DFT results

When TiTaWAl5 (space group P4/mmm, No. 123) is calculated with PBEsol, the density of states within about 0.2 eV of the Fermi level is 0.582 states/eV per atom.
We ran PBEsol on Al3N2P (space group P3m1, No. 156) and found that its density of states within about 0.2 eV of the Fermi level is 0.124 states/eV per atom, its shear modulus (Hill average) is 54.74 GPa, its Young's modulus (Hill average) is 143.8 GPa, its elastic constant C11 is 193.6 GPa, its elastic constant C12 is 65.01 GPa and its elastic constant C13 is 92.58 GPa.
We ran PBEsol on rutile-type IrO2 (under 6 GPa) and found that its density of states within about 0.2 eV of the Fermi level is 0.461 states/eV per atom, its shear modulus (Hill average) is 98.83 GPa, its Young's modulus (Hill average) is 269.5 GPa, its elastic constant C11 is 354.3 GPa, its elastic constant C12 is 315.7 GPa and its elastic constant C13 is 247.0 GPa.
When AlZrCSi (space group P4/mmm, No. 123) is calculated with r²SCAN, the density of states within about 0.2 eV of the Fermi level is 0.497 states/eV per atom and the mean Fermi velocity is 5.752 10⁵ m/s.
When B2 HfRu (space group Pm-3m) is calculated with LAK, the density of states within about 0.2 eV of the Fermi level is 0.151 states/eV per atom, the mean Fermi velocity is 6.782 10⁵ m/s, the shear modulus (Hill average) is 111.4 GPa, the Young's modulus (Hill average) is 280.3 GPa, the elastic constant C11 is 396.5 GPa and the elastic constant C12 is 91.74 GPa.
When LaGa2 (space group P6/mmm, No. 191) is calculated with PBE, the density of states within about 0.2 eV of the Fermi level is 0.542 states/eV per atom and the mean Fermi velocity is 4.724 10⁵ m/s.
When γ-TiAl (space group P4/mmm) (-2.4% uniaxial strain along [110]) is calculated with PBE, the density of states within about 0.2 eV of the Fermi level is 0.902 states/eV per atom and the mean Fermi velocity is 3.734 10⁵ m/s.
When hR3-CaSi2 is calculated with PBEsol, the density of states within about 0.2 eV of the Fermi level is 0.251 states/eV per atom, the mean Fermi velocity is 4.099 10⁵ m/s, the Drude plasma energy (mean over directions) is 2.430 eV, the Drude plasma energy (in the basal plane) is 2.155 eV, the Drude plasma energy (along c) is 2.903 eV and the resistivity times mean free path, ρλ (mean over directions) is 37.90 10⁻¹⁶ Ω m².
When AuCuSn2 (space group P-3m1, No. 164) is calculated with LDA (VWN), the density of states within about 0.2 eV of the Fermi level is 0.323 states/eV per atom and the mean Fermi velocity is 11.29 10⁵ m/s.
When NbTiMo2 (space group Cmmm, No. 65) (cell parameters taken from NbWMo2) is calculated with PBEsol, the density of states within about 0.2 eV of the Fermi level is 1.098 states/eV per atom and the mean Fermi velocity is 3.954 10⁵ m/s.
When fcc Ca (space group Fm-3m) is calculated with PBEsol (remark: doubtful: the average over energy may be far from the value at the Fermi level itself, and can even change the other way), the density of states within about 0.2 eV of the Fermi level is 1.290 states/eV per atom.
When LaZn5 (space group P6/mmm) is calculated with PBEsol+D3(BJ), the density of states within about 0.2 eV of the Fermi level is 0.372 states/eV per atom.
We ran LDA on ordered MoGe0.5Si0.5 (space group Fm-3m, No. 225) and found that its density of states within about 0.2 eV of the Fermi level is 1.115 states/eV per atom and its mean Fermi velocity is 4.525 10⁵ m/s.
When B1 LaTe (-1.5% (111) biaxial strain) is calculated with PBEsol, the density of states within about 0.2 eV of the Fermi level is 0.673 states/eV per atom, the mean Fermi velocity is 6.448 10⁵ m/s, the Drude plasma energy (mean over directions) is 5.003 eV, the Drude plasma energy (in the basal plane) is 4.973 eV, the Drude plasma energy (along c) is 5.063 eV and the resistivity times mean free path, ρλ (mean over directions) is 13.95 10⁻¹⁶ Ω m².
When NiAgIn2 (space group Fm-3m, No. 225) is calculated with PBEsol, the density of states within about 0.2 eV of the Fermi level is 0.274 states/eV per atom, the mean Fermi velocity is 10.07 10⁵ m/s, the Drude plasma energy (mean over directions) is 6.723 eV and the resistivity times mean free path, ρλ (mean over directions) is 11.82 10⁻¹⁶ Ω m².
We ran r²SCAN on AlB2-type MoB2 (cell parameters taken from NbB2) and found that its density of states within about 0.2 eV of the Fermi level is 0.512 states/eV per atom, its mean Fermi velocity is 6.318 10⁵ m/s, its shear modulus (Hill average) is 132.5 GPa, its Young's modulus (Hill average) is 337.4 GPa, its elastic constant C11 is 492.3 GPa and its elastic constant C12 is 99.30 GPa. In experiments on unstrained MoB2 (phase not stated), the Young's modulus is 569 GPa.
We ran PBEsol on rhombohedral Sb (space group R-3m, No. 166) (-1% [1-100] uniaxial strain) (remark: doubtful) and found that its density of states within about 0.2 eV of the Fermi level is 0.090 states/eV per atom and its Drude plasma energy (mean over directions) is 2.458 eV.
When Lu (space group P6_3/mmc, No. 194) is calculated with PBE, the density of states within about 0.2 eV of the Fermi level is 1.625 states/eV per atom, the Drude plasma energy (mean over directions) is 4.398 eV, the Drude plasma energy (in the basal plane) is 3.713 eV, the Drude plasma energy (along c) is 5.520 eV, the resistivity times mean free path, ρλ (mean over directions) is 9.377 10⁻¹⁶ Ω m² and the resistivity times mean free path, ρλ (in the basal plane) is 13.56 10⁻¹⁶ Ω m².
We ran PBEsol+D3(BJ) on α′-Ag3In (space group Pm-3m) (-1.5% biaxial strain in the (001) plane, other dimensions held) (remark: doubtful) and found that its density of states within about 0.2 eV of the Fermi level is 0.269 states/eV per atom and its energy relative to the unstrained cell is 6.503 meV/atom.
We ran PBE on HfNbCN (space group P3m1, No. 156) and found that its density of states within about 0.2 eV of the Fermi level is 0.175 states/eV per atom and its mean Fermi velocity is 4.658 10⁵ m/s.
When half-Heusler MgNiSb (space group F-43m) is calculated with LDA, the density of states within about 0.2 eV of the Fermi level is 0.453 states/eV per atom and the mean Fermi velocity is 7.072 10⁵ m/s.
We ran PBE on TaWN (space group P3m1) and found that its density of states within about 0.2 eV of the Fermi level is 0.572 states/eV per atom and its mean Fermi velocity is 6.334 10⁵ m/s.
We ran r²SCAN on MgB2 (space group P6/mmm) (on the lattice of YB2) and found that its density of states within about 0.2 eV of the Fermi level is 0.249 states/eV per atom, its mean Fermi velocity is 8.065 10⁵ m/s, its Drude plasma energy (mean over directions) is 6.259 eV, its Drude plasma energy (in the basal plane) is 6.425 eV, its Drude plasma energy (along c) is 5.912 eV and its resistivity times mean free path, ρλ (mean over directions) is 11.18 10⁻¹⁶ Ω m².
We ran PBE+rVV10L on fluorite-type CoSi2 (space group Fm-3m) (+0.75% uniaxial strain along [001]) and found that its density of states within about 0.2 eV of the Fermi level is 0.349 states/eV per atom, its mean Fermi velocity is 7.378 10⁵ m/s, its energy relative to the unstrained cell is 0.256 meV/atom and its uniaxial stress, positive in tension is 0.912 GPa.
We ran PBE on alpha-Hf (under 3 GPa) and found that its density of states within about 0.2 eV of the Fermi level is 0.775 states/eV per atom and its mean Fermi velocity is 3.705 10⁵ m/s.
We ran PBEsol on Hg (space group P6/mmm, No. 191) and found that its density of states within about 0.2 eV of the Fermi level is 0.192 states/eV per atom, its mean Fermi velocity is 11.88 10⁵ m/s, its elastic constant C11 is 40.27 GPa, its elastic constant C12 is 37.93 GPa, its elastic constant C13 is 27.79 GPa and its elastic constant C33 is 38.80 GPa.
We ran revPBE+D3(BJ) on LaAlGe (space group I4_1md, No. 109) (+2.4% (001) biaxial strain) and found that its density of states within about 0.2 eV of the Fermi level is 0.235 states/eV per atom, its energy relative to the unstrained cell is 11.15 meV/atom and its mean in-plane stress, positive in tension is 3.030 GPa.
We ran LDA on Ti2HfC2N (space group I4mm, No. 107) and found that its density of states within about 0.2 eV of the Fermi level is 0.260 states/eV per atom.
We ran PBEsol on LaAl2Sb2 (space group P-3m1, No. 164) and found that its density of states within about 0.2 eV of the Fermi level is 0.615 states/eV per atom, its Drude plasma energy (mean over directions) is 4.858 eV, its Drude plasma energy (in the basal plane) is 5.345 eV, its Drude plasma energy (along c) is 3.697 eV, its resistivity times mean free path, ρλ (mean over directions) is 13.43 10⁻¹⁶ Ω m² and its resistivity times mean free path, ρλ (in the basal plane) is 11.25 10⁻¹⁶ Ω m².
We ran PBEsol on α-Ti and found that its density of states within about 0.2 eV of the Fermi level is 1.053 states/eV per atom, its mean Fermi velocity is 2.552 10⁵ m/s, its Drude plasma energy (mean over directions) is 3.936 eV, its Drude plasma energy (in the basal plane) is 3.883 eV, its Drude plasma energy (along c) is 4.038 eV and its resistivity times mean free path, ρλ (mean over directions) is 11.37 10⁻¹⁶ Ω m². As measured, it has a plasma energy of 2.52 eV (Drude fit by eye to infrared optical constants).
We ran PBEsol on fluorite-type AuIn2 (+1.6% (001) biaxial strain) and found that its density of states within about 0.2 eV of the Fermi level is 0.348 states/eV per atom, its mean Fermi velocity is 11.39 10⁵ m/s, its Drude plasma energy (mean over directions) is 7.347 eV, its Drude plasma energy (in the basal plane) is 7.434 eV, its Drude plasma energy (along c) is 7.169 eV and its resistivity times mean free path, ρλ (mean over directions) is 11.22 10⁻¹⁶ Ω m².
When L10 NiCu (space group P4/mmm) is calculated with PBE (remark: doubtful), the density of states within about 0.2 eV of the Fermi level is 1.189 states/eV per atom.